| Crystal | Space group | Case | Theory | Remark | Cell volume per atom [Å3/atom] | experiment |
|---|---|---|---|---|---|---|
| Cl4Cu2Zn | P-42m | - | PET-OMAD-S (machine-learned potential) | - | 20.8 | - |
| AgBaZn2 | R3m | - | DFT-r2SCAN | - | 25.6 | - |
| GeLi2Se3 | Imm2 | - | SG4 | - | 23.1 | - |
| CoGeTa | P4/nmm | -0.75% uniaxial strain along [001] | SevenNet-l3i5 (machine-learned potential) | - | 14.4 | - |
| ZrGeO4 (zirconium germanate) | I41/a | at 10 GPa | DFT-PBEsol | - | 10.0 | ZrGeO4 (I41/a) at ambient pressure: volume = 10.41 Å³/atom (diffraction) |
| CsCl-type InRh | Pm-3m | -0.8% biaxial strain in the (110) plane | OFR2 | - | 16.1 | unstrained InRh (Pm-3m): volume = 16.32 Å³/atom (diffraction) |
| In3GaSe2S2 | R3m | at 3 GPa | rVV10 | - | 25.6 | - |
| MgLu2HfO6 | R-3 | - | r2SCAN+D3(BJ)-ATM | - | 12.4 | - |
| GeHf | Fm-3m | - | DFT (LDA) | - | 18.9 | - |
| GaLi3 | Fm-3m | -2.4% biaxial strain in the (110) plane | PET-OMat-S (machine-learned potential) | - | 15.4 | - |
| In4AlAs2NSb2 | Cm | - | DFT-PBEsol | - | 25.6 | - |
| Cd5S2Se3 | R-3m | - | DFT-PBEsol | - | 21.2 | - |
| PdCuAl2 | P4/mmm | - | PET-OMAD-S (machine-learned potential) | - | 13.5 | - |
| TlAlF4 (thallium tetrafluoroaluminate) | P4/mmm | - | PET-MAD-S 1.6 (machine-learned potential) | - | 13.9 | volume = 14.23 Å³/atom (diffraction) |
| TaPd2 | Cmcm | - | DFT-r2SCAN | doubtful | 15.8 | TaPd2 (Immm): volume = 15.36 Å³/atom (diffraction) |
| PPt3Y | I4mm | - | optB88-vdW | - | 17.8 | - |
| AlB3N4 | P-43m | at 16 GPa | DFT-PBEsol | - | 6.7 | - |
| CGe5Si6 | P31m | - | DFT-PBEsol | - | 18.9 | - |
| Pb5C4Ge | I-4m2 | +1% biaxial strain in the (001) plane | DFT-HSE06 | - | 21.0 | - |
| half-Heusler AsCoZr | - | +1.2% biaxial strain in the (001) plane | r2SCAN-L | - | 16.7 | - |
| Rh10ScZr | C2/m | -2.25% uniaxial strain along [100] | r2SCAN+SOC | - | 14.5 | - |
| GaIn3N4 | R-3m | - | GFN1-xTB (tight binding) | - | 13.4 | - |
| LiO2Ta | P63/mmc | - | DFT (LDA) | - | 9.2 | - |
| Mo2NbSb | P42/mmc | - | SOGGA11 | - | 17.2 | - |
| MgPb2Se3 | P-3m1 | - | DFT-r2SCAN | - | 26.5 | - |
| Nb2C (diniobium carbide) | P-3m1 | +2.4% biaxial strain in the (10-10) plane | MS-B86bl | - | 14.4 | - |
| CaIn4Zn2 | I4/mmm | - | MACE-MPA-0 (machine-learned potential) | - | 24.5 | - |
| BaSrTi2O6 (BST50) | Fm-3m | - | rigid-ion Morse (force field) | - | 12.5 | - |
| GaIr2Ta | I4/mmm | - | DFT-r2SCAN | - | 15.0 | - |
| FeGa2S4 | P-42m | - | DFT-PBEsol | not the ground state | 20.1 | FeGa2S4 (P-3m1): volume = 19.91 Å³/atom (diffraction) |
| TiMnTe4 | P-3m1 | at 1 GPa | r2SCAN+rVV10 | - | 26.3 | - |
| Pd2ScZn2 | P-3m1 | - | PET-OMAD-S (machine-learned potential) | - | 17.1 | - |